Simulation summary

According to SCAN, trigonal FeRhAsBi (space group P3m1, trigonal) (remark: not the ground state) has a theoretical band gap of 0.00 eV.
According to WC, α-titanium has a mean density of states in a window of roughly ±0.2 eV centred on EF of 1.109 states/eV per atom and a mean magnitude of the group velocity on the Fermi surface of 2.679 10⁵ m/s.
According to PET-OMat-S (machine-learned potential), tetragonal Zr2SbN2 (space group I4/mmm, tetragonal) (pressure: 2 GPa) has a softest optical mode frequency at q = 0 (negative if unstable) of 50.63 cm-1.
According to PBE, MgMnF4 (space group Cmmm) (+3% uniaxial strain along [010], other dimensions held) has a mean nearest-neighbour distance of 2.055 Å, a shortest Mg–neighbor distance in the first coordination shell of 2.019 Å and a longest Mg bond length in the first coordination shell of 2.072 Å.
According to PBEsol, Rh5PtB6 (space group R32) (+0.5% biaxial strain in the (0001) plane) has a mean atomic volume of 10.1 A^3/atom.
According to MACE-MPA-0 (machine-learned potential), monoclinic Ti2Mo2CN (space group Pm, monoclinic) (remark: without LO-TO splitting) has a highest Γ-point phonon frequency of 560 cm-1.
According to Stillinger-Weber (force field), monoclinic Cd4SSeTe2 (space group Pm, monoclinic) (+0.5% strain applied along the [010] axis) has a mean atomic volume of 30.0 A^3/atom.
Experiment gives Pb2OF2 (P42/nmc) a density of 8.16 g/cm³ (single crystal, measured density). According to r2SCAN, orthorhombic Pb2OF2 (space group Cmmm, orthorhombic) has a theoretical density of 8.741 g cm⁻³, a mean nearest-neighbour distance of 2.476 Å, a cell length a of 4.057 Å, a lattice constant b of 13.59 Å, a lattice constant c of 3.229 Å and an average distance from the Pb site to its 6 nearest neighbors of 2.548 Å.
According to GFN1-xTB (tight binding), trigonal Ga2In3AsN6 (space group P3m1, trigonal) has a Hill-averaged shear modulus GH of 15.83 GPa, a Young's modulus (Voigt–Reuss–Hill average) of 44.67 GPa, a C11 of 107.2 GPa, a C12 of 96.40 GPa, a C13 of 52.80 GPa and a C33 of 135.5 GPa.
At the PBE level, TaNb2C3 (space group Cm) (remark: doubtful: it includes the strain energy of another functional's geometry) shows an E_rel (reference: C2/m ordering, 44% unlike pairs) of -0.090 meV/atom.
At the PBEsol level, Ru2CoPdSi8 (space group R3m) (at 6 GPa) shows a cell length a of 3.739 Å, a lattice constant c of 41.40 Å, a theoretical density of 5.884 g cm⁻³ and a mean nearest-neighbour distance of 2.349 Å.
When WS2 (P63/mmc) is measured, the band gap is 1.32 eV (indirect, bulk). According to r2SCAN, hexagonal tungsten disulfide (space group P6_3/mmc, hexagonal) has a theoretical band gap of 0.98 eV.
According to SevenNet-l3i5 (machine-learned potential), tetragonal ThSbSe (space group P4/nmm, tetragonal) has a mean atomic volume of 27.0 A^3/atom.
According to SevenNet-0+D3(BJ) (machine-learned potential), rhombohedral ScInO3 (space group R3m, rhombohedral) has a C44 of 49.48 GPa, a ν_VRH of 0.353, a polycrystalline longitudinal sound velocity of 6.629 km s⁻¹, a polycrystalline shear wave velocity of 3.160 km s⁻¹ and a Debye temperature (elastic) of 450.0 K.
According to PBEsol, rhombohedral BiSc3O6 (space group R3, rhombohedral) (remark: without LO-TO splitting) has a highest Γ-point phonon frequency of 641 cm-1.
According to MACE-MPA-0 (machine-learned potential), trigonal ordered In0.5Ga0.5As (space group P3m1, trigonal) has a mean atomic volume of 26.8 A^3/atom.
According to HSE06@PBE, monoclinic NbTaAl2S8 (space group C2, monoclinic) has a theoretical band gap of 2.66 eV.
At the GW (G₀W₀@PBE) level, KNbSe2 (space group P63/mmc) (-1% biaxial strain in the (0001) plane) shows a theoretical band gap of 1.00 eV.
According to PBEsol, tetragonal NbNaO2S (space group P4/mmm, tetragonal) has a mean atomic volume of 15.2 A^3/atom.
In the lab, unstrained Li8GeO6 (P63cm) shows a volume of 9.37 Å³/atom (diffraction). According to PBEsol, hexagonal Li8GeO6 (space group P6_3cm, hexagonal) (+1% strain applied along the [1-100] axis) has a mean atomic volume of 9.3 A^3/atom.
Experimentally, unstrained Sr2RuO4 (I4/mmm) has a volume of 13.60 Å³/atom (diffraction). According to PET-OMat-S (machine-learned potential), K2NiF4-type distrontium ruthenate (under biaxial strain of +3% in the (100) plane) has a mean atomic volume of 14.5 A^3/atom.
Experiment gives unstrained KO3Br (rhombohedral, R3m) a refractive index of 1.68 (single crystal, at 589 nm, in the basal plane). According to PBEsol, rhombohedral KO3Br (space group R3m, rhombohedral) (+2.4% strain applied along the [1-100] axis) has a ⟨ε∞⟩ of 2.736 and a direction-averaged n(0) of 1.654.
According to PBEsol, rhombohedral Al3InMg2O8 (space group R-3m, rhombohedral) (under biaxial strain of -3% in the (10-10) plane) has a lattice constant c of 14.40 Å, a theoretical density of 4.433 g cm⁻³, a mean nearest-neighbour distance of 1.920 Å, a shortest O–neighbor distance in the first coordination shell of 1.884 Å, a longest O bond length in the first coordination shell of 2.112 Å and a (10-10) out-of-plane strain of 2.444 %.
At the r2SCAN level, a free-standing 2D crystal of chromium germanium telluride (+1.2% in-plane biaxial strain) shows an ionization potential of 5.25 eV.